{"compound": "Sr3Si2P4", "space_group": "C2/c, monoclinic", "method": "PBE0@PBE", "calculated band gap [eV]": 2.2}
{"compound": "HfZrTi2O8", "space_group": "I-4, tetragonal", "method": "GW (G0W0@PBE)", "calculated band gap [eV]": 4.9}
{"compound": "WSSe", "space_group": "R3m, rhombohedral", "method": "HSE06@PBE", "calculated band gap [eV]": 1.3, "expt.": "WSSe (R3m): optical gap = 1.77 eV (film, 1 layer, 295 K, micro-photoluminescence peak)"}
{"compound": "PbTiO3 (lead titanate)", "space_group": "Amm2, orthorhombic", "system": "+2% (001) biaxial strain", "method": "PBE0", "calculated band gap [eV]": 4.2}
{"compound": "WPtS4", "space_group": "P-6m2, hexagonal", "system": "+2% (0001) biaxial strain, out-of-plane dimension fixed", "method": "PBEsol", "calculated band gap [eV]": 0.0}
{"compound": "SiO2 (silica)", "space_group": "C2/c, monoclinic", "system": "-1.6% (010) biaxial strain", "method": "mBJ", "calculated band gap [eV]": 8.5, "expt.": "unstrained SiO2 (phase not stated): band gap = 8.95 eV"}
{"compound": "L10 NiCu", "system": "+1.5% (100) biaxial strain", "method": "PBE", "calculated band gap [eV]": 0.0}
{"compound": "Al4PNS3", "space_group": "P-6m2", "method": "HSE06", "calculated band gap [eV]": 0.0}
{"compound": "NbS2 (niobium disulfide)", "space_group": "P-3m1, trigonal", "method": "PBE+D3(BJ)", "calculated band gap [eV]": 0.0, "expt.": "NbS2 (P63/mmc): band gap = 0 eV (a metal, no gap)"}
{"compound": "tetragonal zirconia", "method": "PW91", "calculated band gap [eV]": 4.1, "expt.": "band gap = 5.8 eV (tetragonal)"}
{"compound": "TaHfS2Se2", "space_group": "P-6m2, hexagonal", "system": "in the unit cell of TaMoS2Se2", "method": "LDA", "calculated band gap [eV]": 0.0}
{"compound": "ordered Na0.25Rb0.75H", "space_group": "Pmmm, orthorhombic", "system": "+1% uniaxial strain parallel to [010]", "method": "LDA", "calculated band gap [eV]": 1.9}
{"compound": "Ag5CdSn2", "space_group": "Pmm2, orthorhombic", "system": "+2% uniaxial strain parallel to [100]", "method": "PBE", "calculated band gap [eV]": 0.0}
{"compound": "LiAg2Bi", "space_group": "Fm-3m, cubic", "method": "PBE", "calculated band gap [eV]": 0.0}
{"compound": "Pb4SnSeTe4", "space_group": "Imm2, orthorhombic", "system": "+1.2% uniaxial strain parallel to [001]", "method": "PBE", "calculated band gap [eV]": 0.5}
{"compound": "Sb2B3N5", "space_group": "R3m, rhombohedral", "system": "in the unit cell of In2B3N5", "method": "PBE", "calculated band gap [eV]": 0.0}
{"compound": "Al4NPSb2", "space_group": "R3m, rhombohedral", "system": "in the unit cell of Ga4NPSb2", "method": "PBEsol", "calculated band gap [eV]": 0.0}
{"compound": "MgScGaSnN4", "space_group": "Pm, monoclinic", "system": "+3.6% (100) biaxial strain, out-of-plane dimension fixed", "method": "PW91", "calculated band gap [eV]": 0.8}
{"compound": "InGa3Al2N6", "space_group": "P3m1, trigonal", "method": "LDA", "calculated band gap [eV]": 1.2}
{"compound": "TaCrCN", "space_group": "P3m1, trigonal", "method": "PBE", "calculated band gap [eV]": 0.0}
{"compound": "In2GeHfO7", "space_group": "Cm, monoclinic", "method": "RPBE", "calculated band gap [eV]": 2.8}
{"compound": "TiWO5", "space_group": "Amm2, orthorhombic", "method": "PW91", "calculated band gap [eV]": 0.0}
{"compound": "AgNbO3 (silver niobate)", "space_group": "R-3, rhombohedral", "method": "PBE", "calculated band gap [eV]": 2.3, "expt.": "AgNbO3 (phase not stated): band gap = 2.7 eV"}
{"compound": "tetragonal SrC2", "space_group": "I4/mmm", "system": "+1% uniaxial strain along [001]", "method": "PBEsol", "calculated band gap [eV]": 1.4}
{"compound": "TaNiH", "space_group": "Amm2, orthorhombic", "method": "LDA", "calculated band gap [eV]": 0.0}
{"compound": "CsCdF2I", "space_group": "Pmmm, orthorhombic", "method": "HSE06@PBE", "calculated band gap [eV]": 3.1}
{"compound": "rhombohedral perovskite potassium niobate", "method": "HSE06@PBE", "calculated band gap [eV]": 4.0}
{"compound": "ordered AlP0.25As0.75", "space_group": "Cm, monoclinic", "method": "PBEsol", "calculated band gap [eV]": 1.6}
{"compound": "La3Pt2", "space_group": "R-3, rhombohedral", "system": "in the unit cell of La3Rh2", "method": "LAK", "calculated band gap [eV]": 0.0}
{"compound": "CdCl2-type cobalt chloride", "system": "-0.8% uniaxial strain parallel to [11-20]", "method": "r2SCAN+rVV10", "calculated band gap [eV]": 1.6, "expt.": "unstrained CoCl2 (R-3m): optical gap = 3.35 eV (single crystal, charge-transfer absorption edge)"}
{"compound": "Pb3Hg3Zn2Se8", "space_group": "Cmm2, orthorhombic", "method": "PBEsol", "calculated band gap [eV]": 0.3}
{"compound": "defect chalcopyrite cadmium indium telluride", "method": "PBE", "calculated band gap [eV]": 0.9, "expt.": "band gap = 1.15 eV (293 K, indirect, unpolarized, optical absorption)"}